Simulation summary

At the DFT-LDA level, alpha-cristobalite SiO2 in P41212 shows a V/N of 13.7 Å³ per atom. In the lab, SiO2 (P41212) shows a volume of 14.11 Å³/atom (10 K, diffraction).
At the r2SCAN meta-GGA level, HfCoNiSi2 in C2 (remark: doubtful: it includes the strain energy of another functional's geometry) shows an energy relative to the ordered I4̄m2 structure of 5.899 meV atom⁻¹.
According to r2SCAN meta-GGA, Y₂Sc₃N₅ (yttrium scandium nitride) in I4/mmm, #139 has a lowest optical phonon frequency at Γ (imaginary shown as negative) of 126.6 cm⁻¹.
According to MACE-MPA-0 (machine-learned potential), Cu₂InGaO₄ (copper indium gallium oxide) in P3̄m1, #164 (+1.2% uniaxial strain along [1-100]) has a strain-induced change in total energy of 0.742 meV atom⁻¹ and a uniaxial stress (tension positive) of 1.527 GPa.
At the HSE03 level, YNbO4 in P-4m2 shows a computed Eg (direct) of 3.140 eV. In experiments on YNbO4 (monoclinic fergusonite, C2/c), the band gap is 4.56 eV (powder, 300 K, diffuse reflectance).
At the PBE0@PBE level, WMoO6 in P4cc shows a computed Eg (direct) of 3.087 eV.
At the MACE-MPA-0 (machine-learned potential) level, MgCdZn4O6 in P3m1 shows a lowest optical phonon frequency at Γ (imaginary shown as negative) of 39.13 cm⁻¹.
According to DFT-LDA, CsCaHfNbO6 in F-43m (remark: doubtful) has a hole effective mass (harmonic mean over directions) of 1.435 m_0.
At the DFT-LDA level, Zn₅Sn intermetallic in R32, #155 shows a lowest optical phonon frequency at Γ (imaginary shown as negative) of 25.52 cm⁻¹.
According to DFT (PBEsol), InCu3O2 in R-3m (at 7.5 GPa) (remark: without LO-TO splitting) has a highest optical phonon frequency at Γ of 609 cm⁻¹.
At the MACE-MPA-0 (machine-learned potential) level, RuCuGa4 in Pmmm shows a formation energy from the elements of -0.17 eV/atom.
According to MACE-MPA-0+D3(BJ) (machine-learned potential), Y3Sc4N7 in R-3m (R-3m order with 14% unlike pairs) has a formation energy from the elements of -1.97 eV/atom.
At the SevenNet-0 (machine-learned potential) level, Ruddlesden-Popper distrontium stannate in I4/mmm, #139 (+2.4% biaxial strain in the (100) plane) shows a V/N of 15.9 Å³ per atom.
At the PET-OMAD-S (machine-learned potential) level, MoPt₂Si₃ (molybdenum platinum silicide) in Pmc2₁, #26 (-1% uniaxial strain along [001]) shows a V/N of 14.5 Å³ per atom. Experiment gives unstrained MoPt2Si3 (Pmc21) a volume of 14.57 Å³/atom (293 K, diffraction).
At the r2SCAN meta-GGA level, BaCaMg₄P₄ (barium calcium magnesium phosphide) in P2/m, #10 (+3% biaxial strain in the (100) plane) shows a V/N of 24.4 Å³ per atom.
According to PW91, VAg₃ intermetallic in Pm3̄m, #221 (+0.5% uniaxial strain along [111]) has a magnetic moment per atom of 0.87 μB/atom.
According to HSE06 hybrid DFT, cesium silicofluoride in Fm3̄m, #225 (+2% uniaxial strain along [111], other dimensions held) has a computed Eg (direct) of 9.312 eV.
At the r2SCAN meta-GGA level, LaY intermetallic in P3m1, #156 (+2.25% shear strain between [1-100] and [11-20]) shows a density of states within about 0.2 eV of the Fermi energy of 1.494 states/eV per atom, a strain-induced change in total energy of 0.781 meV atom⁻¹ and a tangential stress of 0.332 GPa.
At the GFN1-xTB (tight binding) level, WMo₂ReS₈ (tungsten molybdenum rhenium sulfide) in Pmm2, #25 (+0.75% uniaxial strain along [001]) (remark: doubtful: it relaxed to a cell whose proportions differ from the given one's by over 8%) shows a density of states within about 0.4 eV of the Fermi energy of 0.217 states/eV per atom, a strain-induced change in total energy of 0.309 meV atom⁻¹ and a uniaxial stress (tension positive) of 0.838 GPa.
According to DFT (PBEsol), Cd₃S₂Se₂Zn in P3m1, #156 (remark: without LO-TO splitting) has a highest optical phonon frequency at Γ of 314 cm⁻¹.
At the BLYP level, KMo3S3 in P63/m (-0.5% biaxial strain in the (0001) plane) shows a computed band-gap energy of 0.00 eV.
At the rev-vdW-DF2 level, ordered WS₀.₇₅Te₁.₂₅ in Pm, #6 (+2% uniaxial strain along [010]) shows a density of states within about 0.4 eV of the Fermi energy of 0.282 states/eV per atom, a strain-induced change in total energy of 4.044 meV atom⁻¹ and a uniaxial stress (tension positive) of 2.609 GPa.
At the HSE06@PBE level, cubic LaAlO3 in Pm-3m (+1.5% biaxial strain in the (001) plane, other dimensions held) shows a computed Eg (direct) of 5.195 eV. Experimentally, unstrained LaAlO3 (perovskite, R-3c) has a band gap of 5.6 eV.
According to DFT (PBEsol), tungstia in Pm3̄m, #221 (-1% uniaxial strain along [110]) (remark: without LO-TO splitting) has a highest optical phonon frequency at Γ of 581 cm⁻¹.
According to mBJ, Ba₂ZrSnO₆ (barium zirconium tin oxide) in Fm3̄m, #225 has a computed Eg (direct) of 5.298 eV. When BaZr0.5Sn0.5O3 (alloy, Pm-3m) is measured, the band gap is 4.2 eV (UV-vis diffuse reflectance at room temperature).
At the PBE+U level, MgNi₂Ti₂O₈ (magnesium nickel titanium oxide) in Cmce, #64 shows a maximum site-projected spin moment of 1.490 μB.
According to DFT (PBE), Ta₂NbMoC₄ (tantalum niobium molybdenum carbide) in Cm, #8 (+1.6% biaxial strain in the (001) plane) has a lattice constant a of 10.56 angstrom, a lattice parameter b of 3.193 angstrom, a c-axis lattice parameter of 5.440 angstrom, a theoretical density of 11.01 g/cm³, an average nearest-neighbor distance of 2.203 angstrom and a min. C–1NN distance of 2.185 angstrom.
At the optB88-vdW level, an atomically thin sheet of SSeZr (+1.5% biaxial strain in its plane) shows an electron affinity of 5.29 eV.
At the DFT (PBEsol) level, Ba₂ZrTiO₆ (barium zirconium titanium oxide) in Fm3̄m, #225 shows a V/N of 13.5 Å³ per atom.
At the r2SCAN meta-GGA level, Ta2MoLi in Fm-3m (on the lattice of Ta2MoZn) (remark: doubtful) shows a mean Fermi speed of 3.992 10⁵ m/s.
At the r2SCAN meta-GGA level, HfMnGe in P-62m (+0.75% uniaxial strain along [0001]) shows a magnetic moment per atom of 0.89 μB/atom.
At the DFT (PBEsol) level, NiCo₂Ge (nickel cobalt germanide) in Fm3̄m, #225 shows a maximum site-projected spin moment of 0.940 μB.